Simulation summary

| compound | space group | system | theory | result | experiment |
|---|---|---|---|---|---|
| Pd4Si | P4/nmm | +1.2% shear strain between [100] and [001] | PET-MAD-S 1.6 (machine-learned potential) | energy relative to the unstrained structure 0.324 meV per atom; shearing stress (τ) 0.586 GPa | - |
| beta-BiI | - | - | r2SCAN+D3(BJ) | average volume per atom 40.9 Å³/atom | volume 39.78 Å³/atom (diffraction) |
| FePbGe | Ima2 | on the lattice of FeSnPb | GGA-PBEsol | magnetic moment per atom 0.72 μB/atom | - |
| intermetallic NbPt | Pnma | - | r²SCAN | Debye temperature from elastic constants 294.8 K | - |
| intermetallic Mg₃Pt₂Cd₂ | R3̄m | using the Mg₃Pt₂In₂ cell parameters | HSE | theoretical band-gap energy 0.00 eV | - |
| GdAgOTe | P4/nmm | - | HSE | formation energy from the elements -1.95 eV/atom | - |
| orthorhombic BeSiN2 | Pna21 | -1.5% biaxial strain in the (010) plane, other dimensions held | r²SCAN | theoretical band-gap energy 5.79 eV | - |
| sodium gallium arsenide (NaGaAs) | C2/m | - | PET-OMat-S (machine-learned potential) | average volume per atom 24.0 Å³/atom | - |
| TeS | P6₃mc | - | r²SCAN | average volume per atom 39.9 Å³/atom | - |
| intermetallic ScHf₂Fe₉ | R3̄m | -3% uniaxial deformation along [0001] | GGA-PBEsol | average volume per atom 12.7 Å³/atom | - |
| manganese ruthenium rhodium germanide (MnRuRhGe) | F4̄3m | - | GGA-PBEsol | theoretical band-gap energy 0.00 eV | - |
| intermetallic La₂Pt₈NiPd | P6₃/mmc | - | r²SCAN | DOS within ~0.4 eV of EF 0.694 states/eV per atom; total energy with respect to the P6̄m2-ordered phase -0.164 meV per atom | - |